Calculated properties

We ran vdW-DF on PtHgCl6 [C2/m] (uniaxial strain ε = +3% along [001]) and found that its V/N is 27.3 Å3/atom.

When Mg2SSe [R-3m] (biaxially strained by -1% in the (0001) plane) is calculated with evGW0@r2SCAN, the calculated VBM–CBM gap is 3.57 eV.

We ran LDA (VWN) on AlGaEu2 [R3m] and found that its density of states N(E) averaged over approximately E_F ± 0.2 eV is 1.981 states/eV per atom, its Fermi-surface average of v_F is 1.088 10⁵ m/s, its near-E_F spin polarization is 63.62 % and its maximum atom-resolved spin moment is 6.829 μB.

We ran DFT (PBEsol) on AgSbSn2 [P4/mmm] and found that its incompressibility is 66 GPa.

When black phosphorus [Cmce] (strained +1.5% in shear between [100] and [001]) is calculated with r2SCAN+D3(BJ) (remark: without LO-TO splitting), the maximum zone-center phonon frequency (no LO-TO splitting) is 481 cm⁻¹. When unstrained P (orthorhombic A17 black phosphorus, Cmce) is measured, the highest zone-centre phonon is 467 cm⁻¹ (Raman).

We ran r2SCAN+D3(BJ) on Al2In2Te5S [Cm] and found that its density ρ is 5.026 g/cm^3, its mean distance to the closest neighbouring atom is 2.606 angstrom, its cell length a is 14.12 angstrom, its unit-cell edge length b is 4.066 angstrom, its c-axis lattice parameter is 11.10 angstrom and its conventional unit cell angle β is 98.48 deg.

When SnCaO2 [Pmmn] is calculated with WC, the V/N is 18.1 Å3/atom.

We ran DFT (r2SCAN) on In2Sc3N5 [C2/m] (on the lattice of Y2Sc3N5) (remark: without LO-TO splitting) and found that its maximum zone-center phonon frequency (no LO-TO splitting) is 549 cm⁻¹.

When TiTe2 (titanium ditelluride) [P6_3/mmc] is calculated with r2SCAN+rVV10 (remark: without LO-TO splitting), the maximum zone-center phonon frequency (no LO-TO splitting) is 279 cm⁻¹.

We ran hybrid DFT (HSE06) on Ta5V [P-3m1] and found that its frequency of the lowest Γ-point optical mode (negative values denote imaginary frequencies) is 81.64 cm⁻¹.

When BaGeS2 [Pm] is calculated with DFT (PBEsol), the isotropic shear modulus μ (Hill approximation) is 24.54 GPa, the E_VRH is 62.05 GPa, the isotropic Poisson ratio (VRH) is 0.264, the longitudinal acoustic velocity (polycrystalline average) is 4.122 km/s and the speed of sound (shear waves, polycrystal) is 2.333 km/s.

We ran r2SCAN+D3(BJ) on BeMg3SeS3 [Cm] and found that its average ε_∞ is 4.187 and its mean long-wavelength refractive index is 2.046.

We ran HSEsol on NiRhCaSi2 [I-4m2] (uniaxial strain ε = +2.4% along [110]) and found that its calculated VBM–CBM gap is 0.00 eV.

We ran DFT (PBEsol) on SiTe2 (silicon ditelluride) [I-42d] (remark: doubtful: two programs disagree under PBEsol) and found that its orientation-averaged phonon thermal conductivity at 300 K is 1.434 W m⁻¹ K⁻¹, its in-plane (⊥ c) lattice thermal conductivity at 300 K is 1.285 W m⁻¹ K⁻¹, its c-axis κ_lat at 300 K is 1.731 W m⁻¹ K⁻¹ and its average κ_L at 300 K (isotopically pure) is 1.463 W m⁻¹ K⁻¹.

When trigonal selenium [P3_121] is calculated with rev-vdW-DF2, the V/N is 25.4 Å3/atom. When Se (P3121) is measured, the volume is 26.10 Å³/atom (diffraction).

We ran DFT (PBEsol) on AuPt2Mg3 [P4/mmm] (biaxially strained by +1.5% in the (110) plane) (remark: without LO-TO splitting) and found that its maximum zone-center phonon frequency (no LO-TO splitting) is 308 cm⁻¹.

When Al2Ga2BP5 [R3m] is calculated with DFT (r2SCAN), the cell length a is 3.743 angstrom, the c-axis lattice parameter is 46.25 angstrom, the density ρ is 3.187 g/cm^3, the mean distance to the closest neighbouring atom is 2.246 angstrom, the min. P–1NN distance is 1.974 angstrom and the maximum first-shell bond length around phosphorus is 2.358 angstrom.

When VZr2HfN4 [Pmmm] is calculated with DFT (PBEsol), the heat of formation is -1.66 eV/atom.

We ran HSE12s on ZnZrHfN [C2/m] and found that its density of states N(E) averaged over approximately E_F ± 0.4 eV is 0.342 states/eV per atom and its mixing energy relative to Hf2ZnN and Zr2ZnN in the R-3m structure is -4.625 meV per atom.

When Pt2IBr3 [P1] (-2% biaxial strain in the (001) plane) is calculated with LAK, the calculated minimum vertical band gap is 1.719 eV.

We ran N12-SX on Al3P2As [P3m1] and found that its calculated minimum vertical band gap is 3.420 eV.

When HgBa2O2Br2 [C2/m] (uniaxial strain ε = -1.2% along [001]) is calculated with hybrid DFT (HSE06), the calculated VBM–CBM gap is 4.92 eV.

We ran PET-OMAD-S (machine-learned potential) on CuY [Pm-3m] and found that its incompressibility is 72 GPa. Experimentally, it has a bulk modulus of 70.1 GPa (single crystal, from measured single-crystal elastic constants).

When VTe2 (vanadium ditelluride) [R3m] is calculated with r2SCAN+D3(BJ), the density of states N(E) averaged over approximately E_F ± 0.2 eV is 0.214 states/eV per atom, the Fermi-surface average of v_F is 1.861 10⁵ m/s, the near-E_F spin polarization is 74.41 % and the maximum atom-resolved spin moment is 1.281 μB.